First-principles data

| Crystal | Space group | Case | Theory | Remark | Magnetization M [μB per atom] | lab value |
|---|---|---|---|---|---|---|
| MoPI | #187 | - | DFT-LDA | - | 0.33 | - |
| MnCoAs4 | #10 | - | LAK | - | 0.35 | - |
| FeGa2S4 | - | atomically thin sheet | PBE+rVV10L | not the ground state | 0.54 | - |
| LaCo2NiIn6 | #59 | - | GGA-PBE | - | 0.21 | - |
| TiMn3O6 | #146 | - | DFT-LDA | - | 0.30 | - |
| TiTaO4 | P-4m2 | on the lattice of YTaO4 | r²SCAN | - | 0.16 | - |
| Y2NiSiO6 | #123 | - | LAK | - | 0.19 | - |
| Mn5Se8 | #12 | - | DFT-LDA | - | 0.16 | - |
| Mn3TeO6 | #148 | under biaxial strain of +2% in the (0001) plane, other dimensions fixed | GGA-PBE | not the ground state | 1.50 | - |
| NiAg | #187 | - | GGA-PBEsol | doubtful | 0.12 | - |
| EuOs4P12 | Im-3 | - | PBE+U | - | 0.40 | - |
| NbMo2CrN4 | #10 | uniaxially strained by +2.25% along [100] | SCAN | - | 0.00 | - |
| CdVO3 | #63 | Cmc2₁ starting structure | GGA-PBEsol | - | 0.20 | CdVO3 (Pnma): net moment 0.2 μB/atom (roughly, at 2 K, by SQUID magnetometry, on a polycrystal) |
| Li2NiV3O10 | #6 | - | PBE+U | - | 0.19 | - |
| VBr3 | #148 | - | GGA-PBE | - | 0.50 | - |
| calcite-type FeCO3 | - | in the unit cell of MnCO3 | GGA-PBE | - | 0.00 | - |